1. cubic magnesium silicide, +2% uniaxial deformation along [111]: WC mean atomic volume 21.6 Å³/atom [lab value: unstrained Mg2Si (Fm-3m): volume 21.34 Å³/atom (diffraction)]
2. rhombohedral CaCu₄As₂ (R3̄m): HSE mean atomic volume 16.3 Å³/atom
3. cubic NaTl₂AlF₆ (Fm3̄m): WC orientationally averaged effective hole mass (harmonic average) 1.051 m0
4. orthorhombic MnFePt (Imm2): optB88-vdW (remark: not the ground state; doubtful: it includes the strain energy of another functional's geometry) heat of formation -0.01 eV/atom
5. rhombohedral nickel(II) telluride (NiTe) (R3̄m): HSEsol density of states within about 0.2 eV of the Fermi energy 0.527 states/eV per atom, mean carrier speed at the Fermi energy 6.488 10⁵ m/s
6. LaRu2GeP (I4mm): mBEEF heat of formation -0.95 eV/atom
7. orthorhombic Hf₂CoN (Cmcm), uniaxially strained by -2.4% along [010], zero transverse strain: HSEsol calculated bandgap 0.00 eV
8. Sc3AlN (Cmmm): HSE calculated bandgap 0.00 eV
9. rhombohedral CdZn₃Se₂Te₂ (R3m), +0.75% uniaxial deformation along [112̄0]: Stillinger-Weber (force field) (remark: without LO-TO splitting) highest Γ-point phonon frequency 308 cm⁻¹
10. orthorhombic STO (SrTiO₃) (Pnma), in the CaTiO₃ lattice: r²SCAN average nearest-neighbor distance 2.036 Å, average Sr-site bond length (8 nearest neighbors) 2.652 Å
11. trigonal MoVS₂Se₂ (P3m1), pressurized to 3 GPa: PBEsol+SOC magnetic moment 0.12 μB/atom
12. tetragonal KNaMg₂As₂ (P4mm): GGA-PBEsol (remark: without LO-TO splitting) highest Γ-point phonon frequency 300 cm⁻¹